{"compound": "Mg₄RhAg", "space_group": "P4/mmm, #123", "system": "pressurized to 3 GPa", "method": "PET-OMAD-S (machine-learned potential)", "atomic volume [Å^3/atom]": 16.9}
{"compound": "Cd3ZnS3Se", "space_group": "P3m1", "method": "GGA-PBEsol", "atomic volume [Å^3/atom]": 24.1}
{"compound": "FeAl", "space_group": "Imma, #74", "system": "(001) in-plane biaxial strain of +3%", "experiment": "unstrained FeAl (Pm-3m): ordered moment 0 μB (for Fe)", "method": "GGA-PBEsol", "electronic DOS in a window of about ±0.2 eV centered on the Fermi energy [states/eV per atom]": 0.747, "mean Fermi speed [10⁵ m/s]": 3.158, "spin polarization near EF [%]": -40.44, "largest atomic spin magnetic moment [μ_B]": 1.964, "E_strain [meV per atom]": 18.71, "average in-plane stress (tensile positive) [GPa]": 7.773}
{"compound": "Cs2LiAlCl6", "space_group": "P-3m1", "method": "HSE", "theoretical bandgap energy [eV]": 6.17}